{"formula": "HfTiBr5Cl3", "sg": "P1", "case": "+3% biaxial strain in the (001) plane", "xc": "PBE+D3(BJ)", "a [angstrom]": 6.387, "cell length b [angstrom]": 6.550, "unit-cell parameter c [angstrom]": 7.510, "crystallographic density D_x [g cm⁻³]": 4.013, "average nearest-neighbor distance [angstrom]": 2.421, "shortest center-to-vertex distance in the Cl coordination polyhedron [angstrom]": 2.191}
{"formula": "HfSi8Ti3", "sg": "C222, orthorhombic", "case": "(001) biaxial strain, ε = +1%", "xc": "PBEsol", "a [angstrom]": 8.367, "cell length b [angstrom]": 8.704, "unit-cell parameter c [angstrom]": 4.812, "crystallographic density D_x [g cm⁻³]": 5.181, "average nearest-neighbor distance [angstrom]": 2.558, "shortest center-to-vertex distance in the Hf coordination polyhedron [angstrom]": 2.647}
{"formula": "AlAs3Ba3", "sg": "Cmce, orthorhombic", "xc": "PBEsol", "a [angstrom]": 19.72, "cell length b [angstrom]": 6.815, "unit-cell parameter c [angstrom]": 13.21, "crystallographic density D_x [g cm⁻³]": 4.966, "average nearest-neighbor distance [angstrom]": 2.835, "shortest center-to-vertex distance in the Al coordination polyhedron [angstrom]": 2.504, "measured": "a = 19.854, b = 6.864, c = 13.285 Å (200 K, diffraction, on the paper's own axes), density 4.87 g/cm³ (orthorhombic, 200 K, from X-ray cell)"}
{"formula": "α-quartz O2Si", "xc": "LDA", "a [angstrom]": 4.877, "unit-cell parameter c [angstrom]": 5.382, "crystallographic density D_x [g cm⁻³]": 2.700, "average nearest-neighbor distance [angstrom]": 1.613, "measured": "a = 4.913, c = 5.405 Å (α-quartz), density 2.65 g/cm³ (β-quartz (low-temperature, trigonal), 298 K)"}
{"formula": "Cu3Ni", "sg": "R-3m, rhombohedral", "case": "(0001) biaxial strain, ε = -1%", "xc": "PBEsol", "a [angstrom]": 2.470, "unit-cell parameter c [angstrom]": 24.75, "crystallographic density D_x [g cm⁻³]": 9.496, "average nearest-neighbor distance [angstrom]": 2.470, "shortest center-to-vertex distance in the Ni coordination polyhedron [angstrom]": 2.470, "maximum distance from Ni to its first-shell neighbors [angstrom]": 2.484}
{"formula": "BiGe2S5Sb", "sg": "Cm, monoclinic", "xc": "r2SCAN", "a [angstrom]": 12.39, "cell length b [angstrom]": 5.517, "unit-cell parameter c [angstrom]": 8.692, "crystallographic density D_x [g cm⁻³]": 4.713, "average nearest-neighbor distance [angstrom]": 2.467, "β (conventional cell) [°]": 131.0}
{"formula": "Al2Th", "sg": "P6/mmm, hexagonal", "case": "[0001] axis strained uniaxially by +1.2%", "xc": "r2SCAN", "a [angstrom]": 4.390, "unit-cell parameter c [angstrom]": 4.241, "crystallographic density D_x [g cm⁻³]": 6.710, "average nearest-neighbor distance [angstrom]": 2.791, "shortest center-to-vertex distance in the Al coordination polyhedron [angstrom]": 2.535, "maximum distance from Al to its first-shell neighbors [angstrom]": 2.535, "measured": "unstrained Al2Th (AlB2 type, P6/mmm): a = 4.393, c = 4.164 Å (X-ray powder diffraction); unstrained Al2Th (P6/mmm): density 6.822 g/cm³ (X-ray density)"}
{"formula": "In2SSe", "sg": "R3m, rhombohedral", "xc": "PBE+D3(BJ)", "a [angstrom]": 3.960, "unit-cell parameter c [angstrom]": 49.01, "crystallographic density D_x [g cm⁻³]": 5.101, "average nearest-neighbor distance [angstrom]": 2.598}